Computed values

We ran rev-vdW-DF2 on N [Cmcm, orthorhombic] (+3% [010] uniaxial strain, lateral dimensions fixed) and found that its theoretical electronic band gap is 7.04 eV. Experiment gives N2 (Pa-3) an optical gap of 8.5 eV (film, 6 K, VUV absorption).
We ran hybrid DFT (HSE06) on Cd<sub>5</sub>SSe<sub>4</sub> [R3m, rhombohedral] and found that its lattice parameter a is 4.306 Å, its cell parameter along the c axis is 52.80 Å, its D<sub>calc</sub> is 5.346 g/cm3 and its ⟨d<sub>NN</sub>⟩ is 2.624 Å.